Calculated properties

Compound & Symmetry & Case & Theory & Remark & Result & expt. \\
\hline
potassium hexabromoiridate & P4/mnc & - & r²SCAN & - & net moment 0.00 μB/atom & - \\
LiCa2YO4 & Fmmm & - & r²SCAN & - & theoretical least direct gap 4.62 eV & - \\
Cu2P2O7 & C2/m & - & r²SCAN & - & density 3.05 g/cm³; cohesive energy 4.88 eV/atom & Cu2P2O7 (C2/c): density 4.15 g/cm³ \\
tetragonal thallium indium selenide & - & - & r²SCAN+rVV10 & - & density 7.11 g/cm³; cohesive energy 3.27 eV/atom & density 7.18 g/cm³ (tetragonal, single crystal, 293 K) \\
CmTa4C5 & R-3m & - & r²SCAN & - & energy of formation -0.60 eV/atom & - \\
RaBaFeTeO6 & Cccm & - & r²SCAN+U & - & largest atomic moment 3.41 μB; magnetisation 0.00 T; lead of parallel spins over the best other order -23 meV per magnetic atom & - \\
Y4AsP2 & C2/c & - & the learned potential PET-MAD, at its own relaxed structure and not DFT's & - & volume by a learned potential 26.43 Å³ per atom; formation energy by a learned potential -1.571 eV per atom; energy above rivals by a learned potential 33 meV per atom & - \\
KFe2AsS2 & Cmcm & - & r²SCAN & - & largest atomic moment 2.94 μB; magnetisation 0.00 T; lead of parallel spins over the best other order -472 meV per magnetic atom & - \\
Be4Br3F5 & P1 & - & HSE & - & energy of formation -2.53 eV/atom & - \\
PaOCl3 & C2/m & - & r²SCAN+rVV10 & - & density 4.61 g/cm³; energy above competing phases -17 meV/atom; cohesive energy 5.41 eV/atom & - \\
ThTiPO & P4/nmm & - & r²SCAN+rVV10 & - & energy of formation -2.42 eV/atom & - \\
layered lithium cobalt dioxide & R-3m & - & a Pourbaix diagram (r²SCAN+U, with tabulated energies of ions and oxides) & - & largest share of its atoms other than O and H that dissolve or leave as gas at pH 14 from 0.6 to 1.5 V 100 %; volume of the solids with oxygen that it turns into where it is least stable at pH 14 from 0.6 to 1.5 V, over its own 0.0; largest driving force to decompose in water at pH 14 from 0.6 to 1.5 V 0.08 eV per atom & - \\
Re2B & P6_3/mmc & - & r²SCAN & - & energy of formation -0.23 eV/atom & - \\
Co3Al3Cr2O12 & P2_1 & - & r²SCAN+U & the magnetic order is undecided & net moment 0.00 μB/atom & - \\
Rb2NbCl6 & I4/mmm & - & r²SCAN+rVV10 & - & largest atomic moment 0.61 μB; magnetisation 0.00 T; lead of parallel spins over the best other order -4 meV per magnetic atom & - \\
tripotassium arsenide & P6_3/mmc & start: r²SCAN & GW (G0W0 from r²SCAN) & - & theoretical band gap 0.99 eV & - \\